r2SCAN+D4 gives rhombohedral fluorine in R-3m a calculated minimum direct band gap of 3.745 eV.

HISS+SOC gives C5H8Te3 in C2/c (at 4 GPa) a calculated minimum direct band gap of 1.013 eV.

GW (G0W0@r2SCAN) predicts that triclinic cesium sodium lithium bromide (Cs2NaLi2Br5) in P1 has a calculated minimum direct band gap of 6.783 eV.

HSE06+D3 gives orthorhombic Ge2H6O2Se in Cmcm a calculated minimum direct band gap of 3.876 eV.

LDA gives trigonal calcium potassium selenide (CaK2Se2) in P-3m1 (+1.6% biaxial strain in the (10-10) plane, other dimensions held) a calculated minimum direct band gap of 2.197 eV.

HSE06+D3(BJ) gives BiF4 in P1 a calculated minimum direct band gap of 2.474 eV.

r2SCAN gives tetragonal silver indium telluride in I-42d a calculated minimum direct band gap of 0.531 eV. Experiment gives AgInTe2 (I-42d) a smallest direct gap of 1.12 eV (300 K, absorption).

PBEsol gives rocksaline MgMoN2 a calculated minimum direct band gap of 1.641 eV.

HSE06 predicts that trigonal rubidium lithium molybdate in P31c (+0.5% biaxial strain in the (0001) plane) has a calculated minimum direct band gap of 6.266 eV, a strain energy of 0.009 meV atom⁻¹ and an average in-plane normal stress (+ tensile, − compressive) of 0.222 GPa.

MN12-SX predicts that chalcopyrite copper gallium sulfide has a calculated minimum direct band gap of 2.168 eV and a m_h* (harmonic average over directions) of 0.473 mₑ. Experiment gives it a band gap of 2.4 eV (chalcopyrite) and a hole mass of 0.69 m_e (single crystal, Hall-effect analysis).

r2SCAN predicts that tetragonal gallium(II) sulfide in I4/mmm has a calculated minimum direct band gap of 1.952 eV. In the lab, GaS (hexagonal, P63/mmc) shows a smallest direct gap of 3.05 eV.

PBEsol gives Al3GaNPAs2 in Cm a calculated minimum direct band gap of 0.502 eV.

r2SCAN gives trigonal Na2SSe3Ta2 in P3m1 (-1% biaxial strain in the (0001) plane) a calculated minimum direct band gap of 1.360 eV.

LDA predicts that Ti2Cl3Br3 in Amm2 (remark: doubtful: the gap is so narrow that the bands may be crossed or inverted) has a calculated minimum direct band gap of 0.066 eV.

r2SCAN predicts that Na2PtS2 in Immm has a calculated minimum direct band gap of 1.784 eV.

M06-HF gives rhombohedral CdSe2Sn4Te3 in R3m a calculated minimum direct band gap of 4.480 eV.

HSE06+D3 predicts that CTe2 in R-3c (at 1 GPa) has a calculated minimum direct band gap of 1.526 eV.

AM05 predicts that orthorhombic LaNO2Ti in Pmma has a calculated minimum direct band gap of 0.756 eV.

HSE06 gives orthorhombic Cu2GeTe4Zn in Ama2 a calculated minimum direct band gap of 0.353 eV.

HSE06 gives rhombohedral Be2Pb2S3Se in R3m a calculated minimum direct band gap of 2.747 eV.

HSE06+D3(BJ) predicts that triclinic C7H3ClN2O2 in P-1 has a calculated minimum direct band gap of 3.870 eV.

HSE06@PBE gives cubic BaNaNbO6Sn in F-43m a calculated minimum direct band gap of 5.351 eV.

HSE06 gives tetragonal cadmium zinc sulfide (Cd4ZnS5) in I-4m2 a calculated minimum direct band gap of 2.332 eV.

HSE06 predicts that triclinic PS2ScSe2 in P1 has a calculated minimum direct band gap of 1.946 eV, a m_h* (harmonic average over directions) of 1.150 mₑ, a Hill shear modulus of 14.00 GPa, a Young's modulus E in the Hill approximation of 35.43 GPa, an isotropic Poisson ratio (VRH) of 0.265 and a longitudinal acoustic velocity (polycrystalline average) of 3.681 km s⁻¹.